Calculated properties

Within MACE-MPA-0 (machine-learned potential), GaAlIn2Zr4 (Cmmm, No. 65) (SL with (m, n) = (2, 2)) is found to have a formation enthalpy of -0.37 eV per atom.
In3Ir2 (P-3m1, No. 164) was studied in GGA-PBEsol, where its formation enthalpy equals -0.11 eV per atom.
ordered Os4Al0.5Ga0.5 (P4/n, No. 85) (SL with (m, n) = (2, 2)) was studied in PET-MAD-S 1.6 (machine-learned potential), where its formation enthalpy equals 0.13 eV per atom.
Within r²SCAN, ordered RhAl0.5In0.5 (P-3m1, No. 164) (SL with (m, n) = (3, 3)) is found to have a formation enthalpy of -0.79 eV per atom.
TaLiO2 (P63/mmc, No. 194) was studied in GGA-PBEsol, where its formation enthalpy equals -2.49 eV per atom.
Within r²SCAN, ordered Ta2In0.5Ga0.5 (C2/m, No. 12) is found to have a formation enthalpy of -0.01 eV per atom.
Within GGA-PBEsol, Mg2SrAsP (Cmme, No. 67) (SL with (m, n) = (2, 2)) is found to have a formation enthalpy of -0.84 eV per atom.
Within rSCAN, PdPtFe2SiGe (P4mm, No. 99) (SL with (m, n) = (1, 1)) (remark: doubtful: it includes the strain energy of another functional's geometry) is found to have a formation enthalpy of -0.26 eV per atom.
Experimentally, CoTi (Pm-3m) has a formation enthalpy of -82.6 kJ/mol (298 K, direct synthesis calorimetry). CoTi (Pm-3m, No. 221) was studied in r²SCAN, where its formation enthalpy equals -0.43 eV per atom.
Within HSE, GaPt2Zr (P63/mmc, No. 194) (remark: doubtful: it includes the strain energy of another functional's geometry) is found to have a formation enthalpy of -1.20 eV per atom.
Within LDA, IrPtAl2 (P-3m1) (3 + 3 superlattice) (remark: doubtful: it includes the strain energy of another functional's geometry) is found to have a formation enthalpy of -0.95 eV per atom.
CuAgP2N4 (P2221) (2 + 2 superlattice) was studied in rSCAN (remark: doubtful: it includes the strain energy of another functional's geometry), where its formation enthalpy equals -0.14 eV per atom.